Calculated properties

When the (100) surface of In2AlAs3 in I-4m2 (4.2 Å film) is calculated with optB88-vdW (remark: doubtful: it includes the strain energy of another functional's geometry), the surface energy γ is 0.60 J/m².
We ran HSE06@PBE on N_O (6-fold site) in BiNa₃O₄ in Cmmm (with 12.5% nitrogen and -0.8% equibiaxial strain parallel to (001) in the ordered crystal's frame) and found that its computed HOMO-LUMO energy gap ΔE_HL is 1.803 eV, its total spin magnetic moment of the cell is 1 μB and its largest single-site spin moment (m_max) is 0.281 μB.
When a sheet of WMoO6 in Pm (2 layers) is calculated with HSE06@PBE (remark: doubtful), the E_vac − E_CBM is 7.55 eV.
We ran DFT-PBE on the (0001) facet of beta-N₄Sn₃ in P6₃/m (6.9 Å thick) and found that its ionization potential is 5.05 eV. Experiment gives N4Sn3 (Fd-3m) an ionisation energy of 5.9 eV (film).
We ran DFT-PBE on V_S⁰ (next to 5 Mg and 1 Zn) in Mg₄S₅Zn in C2/m (30 atoms/cell) and found that its mean outward relaxation of the nearest neighbours around the defect is -0.093 Å and its largest host-atom relaxation distance is 1.240 Å.
When Cs substituting for Ba in cubic BaF2 in Fm-3m (12.5% Cs) is calculated with BLYP, the total spin magnetic moment of the cell is 1 μB and the largest single-site spin moment (m_max) is 0.073 μB.
We ran revPBE on the (111) facet of In₃La in Pm3̄m (10.8 Å thick) (remark: doubtful: it includes the strain energy of another functional's geometry) and found that its surface energy γ is 0.59 J/m².
We ran PW91 on AlGa₂InP₄ in Pm (remark: doubtful: it includes the strain energy of another functional's geometry) and found that its formation energy from the elements is -0.42 eV/atom.
We ran PET-OMAD-S+D3(BJ) (machine-learned potential) on the (110) surface of NbP in I41md (8.2 Å film) and found that its surface energy γ is 3.25 J/m².
We ran r²SCAN+D3(BJ) on 1T-NbS₂ in P3̄m1 and found that its computed bandgap is 0.00 eV. When NbS2 (phase not stated) is measured, the band gap is 0 eV (a metal, no gap).
When the (100) facet of Al₂As₃Ga in I4̄m2 (6.1 Å thick) is calculated with revPBE, the E_vac − E_CBM is 4.69 eV.
When YAlSc4N6 in Cm is calculated with PET-OMat-S (machine-learned potential), the S-wave velocity of the polycrystalline material is 5.215 km s⁻¹ and the θ_D^el is 759.5 K.